Q: What does PBEsol0 give for trigonal ordered AlAs<sub>0.5</sub>Sb<sub>0.5</sub> in P3m1 (cell parameters taken from Ga<sub>2</sub>AsSb)?
A: The calculated E<sub>g</sub>^dir is 1.605 eV.

Task: estimate the PW91 result for rhombohedral Ru<sub>2</sub>RhNiAl<sub>4</sub> in R-3m.
Answer: mean atomic volume 13.2 Å³ per atom

Q: What does PBEsol+D3(BJ) give for Ca2Cl3Br in P-6m2 (remark: doubtful)?
A: The harmonic mean of the directional hole effective masses is 3.284 m_0.

Q: What does WC give for monoclinic FeCrSiGe in P2<sub>1</sub> (biaxially strained by +1% in the (100) plane)?
A: The mean density of states in a window of roughly ±0.2 eV centred on E<sub>F</sub> is 0.867 states/eV per atom, the spin polarisation in the vicinity of the Fermi level is -13.51 % and the maximum spin magnetic moment on a single atom is 0.707 Bohr magnetons.

Q: What does MACE-MPA-0 (machine-learned potential) give for rhombohedral GaAs in R-3m (cell parameters taken from GaP)?
A: The lowest optical-branch frequency at the BZ center (negative for an imaginary mode) is 37.84 cm^-1.

Q: What does WC give for a 2D sheet of InTe?
A: The lowest optical-branch frequency at the BZ center (negative for an imaginary mode) is 30.34 cm^-1.

Task: estimate the PBEsol result for tetragonal MgTa<sub>2</sub>O<sub>6</sub> in P4<sub>2</sub>/mnm (+3.6% uniaxial deformation along [001]).
Answer: mean atomic volume 11.6 Å³ per atom
Measurements on unstrained MgTa2O6 (P42/mnm) find a volume of 11.38 Å³/atom (diffraction).

Q: What does r²SCAN give for WGeSi in Amm2?
A: The longest Ge bond length in the first coordination shell is 2.718 Å.

Q: What does rev-vdW-DF2 give for monoclinic Sn<sub>2</sub>BiSb<sub>3</sub>Te<sub>8</sub> in Cm (biaxially strained by -0.75% in the (100) plane)?
A: The strain energy is 0.773 meV atom⁻¹ and the mean biaxial stress (tension positive) is -0.497 GPa.

Q: What does optB88-vdW give for orthorhombic Ta<sub>2</sub>TiMoS<sub>8</sub> in Pmm2?
A: The mean atomic volume is 19.2 Å³ per atom.

Q: What does PBE+D3(BJ) give for ReMo3S4Se4 in P-6m2, no. 187 (+1% equibiaxial strain in (0001))?
A: The lattice parameter a is 3.261 Å, the lattice constant c is 24.45 Å, the density ρ is 6.773 g/cm^3, the mean nearest-neighbor separation is 2.456 Å, the shortest S–X distance (X in the first shell) is 2.390 Å and the longest S bond length in the first coordination shell is 2.417 Å.

Task: estimate the PBE result for orthorhombic Co<sub>4</sub>GaGe<sub>3</sub> in Pmc2<sub>1</sub> (under 1.5 GPa).
Answer: mean density of states in a window of roughly ±0.4 eV centred on E<sub>F</sub> 0.827 states/eV per atom

Task: estimate the PBEsol result for rhombohedral ScY<sub>2</sub>AlO<sub>6</sub> in R3 (remark: without LO-TO splitting).
Answer: highest Γ-point phonon frequency 641 cm^-1

Task: estimate the PBE+D3(BJ) result for VSnSe4 in P3m1 (-1% biaxial strain in the (0001) plane).
Answer: relative change in the (0001) interplanar spacing 0.981 %

Task: estimate the PBE result for rhombohedral Ni<sub>3</sub>B in R-3c.
Answer: mean atomic volume 10.1 Å³ per atom
In experiments on Ni3B (Pnma), the volume is 9.48 Å³/atom (293 K, diffraction).

Task: estimate the PBEsol result for tetragonal C<sub>3</sub>Si in P-4m2 (biaxially strained by +2% in the (001) plane).
Answer: mean atomic volume 8.2 Å³ per atom